PtNiGeSi [P21/m] / GGA-PBE / lattice constant a 5.374 Å / cell parameter along the b axis 3.572 Å / c-axis lattice parameter 6.085 Å / D_calc 10.08 g/cm3 / average distance from each atom to its closest neighbor 2.386 Å / lattice angle β of the conventional cell 90.04 °
Al2AsBi [R3m] / GGA-PBE / lattice constant a 4.292 Å / c-axis lattice parameter 21.14 Å / D_calc 4.991 g/cm3 / average distance from each atom to its closest neighbor 2.565 Å / mean bond length at the As site for 4-fold coordination 2.560 Å
Ti3Sb [Pm-3n], bismuth substitutional on antimony (Bi_Sb), site fraction 1/8 / GGA-PBE / lattice constant a 5.231 Å / mean dopant-site bond length (CN = 12) 2.980 Å / relative change in volume per atom 0.707 %
Li2RuSb2 [Cmcm] / GGA-PBEsol / lattice constant a 6.035 Å / cell parameter along the b axis 13.91 Å / c-axis lattice parameter 4.980 Å
β-yttrium disilicate [C2/m] / r²SCAN / lattice constant a 6.884 Å / cell parameter along the b axis 8.991 Å / c-axis lattice parameter 4.733 Å / lattice angle β of the conventional cell 101.8 ° [measured: a = 6.875, b = 8.97, c = 4.721 Å (powder diffraction, on the paper's own axes)]
Ba2ScTaO6 [Amm2] / GGA-PBE / lattice constant a 8.393 Å / cell parameter along the b axis 5.877 Å / c-axis lattice parameter 5.888 Å
silicon [R-3m], biaxially strained by +1% in the (111) plane / GGA-PBEsol / lattice constant a 3.879 Å / c-axis lattice parameter 9.376 Å
Li7Pb2 [Cmmm] / r²SCAN / lattice constant a 10.03 Å / cell parameter along the b axis 13.97 Å / c-axis lattice parameter 4.755 Å